First-principles data

## cubic CrAl4 [Im-3m, no. 229]
r2SCAN meta-GGA results
remark: doubtful: the gap is so narrow that the bands may be crossed or inverted
theoretical electronic band gap: 0.07 eV

## monoclinic CdSn2ZnTe4 [C2/m, no. 12]
HSE06 hybrid DFT results
volume per atom: 28.8 Å3/atom

## HfNb3PtIn [P1]
rMS-RPBEl results
DOS within ~0.4 eV of E_F: 0.809 states/eV per atom

## RuIn2 [P4/mmm]
HSE06 hybrid DFT results
theoretical electronic band gap: 0.00 eV

## trigonal Ga2NP [P3m1, no. 156], biaxial ε_∥ = +1.2%, (10-10) plane
OFR2 results
remark: doubtful: the average over energy may be far from the value at the Fermi level itself, and can even change the other way
DOS within ~0.2 eV of E_F: 0.084 states/eV per atom

## tetragonal La2GeMoO8 [I-4, no. 82]
HSE06 hybrid DFT results
theoretical direct band gap: 4.071 eV

## LuLaC2 [R-3m]
SevenNet-l3i5 (machine-learned potential) results
C44: 46.78 GPa
Hill-averaged Poisson ratio: 0.338
speed of sound (longitudinal, polycrystalline): 4.937 km s⁻¹
shear sound speed (polycrystalline): 2.440 km s⁻¹
elastic Debye temperature θ_D: 314.3 K

## triclinic Na3LiSn2O6 [P1, no. 1]
DFT-LDA results
remark: doubtful: the cell and its end members may not have kept one structure
mixing enthalpy with respect to C2/c Na2SnO3 and C2/c Li2SnO3: 15.47 meV per atom

## monoclinic LaAlSe2 [P2_1, no. 4]
DFT (PBEsol) results
softest optical mode frequency at q = 0 (negative if unstable): 69.55 1/cm

## rhombohedral La3C [R-3m, no. 166]
HSE06 hybrid DFT results
DOS within ~0.2 eV of E_F: 0.908 states/eV per atom
average v_F: 2.809 10⁵ m/s

## CdI2-type silicon(IV) sulfide [P-3m1, no. 164]
DFT-LDA results
volume per atom: 17.4 Å3/atom
experiment: SiS2 (I-42d): volume = 21.34 Å³/atom (diffraction)

## L12-ordered CoPt3
DFT-LDA results
net magnetic moment μ: 0.65 Bohr magnetons per atom
experiment: saturation moment per atom = 0.61 μB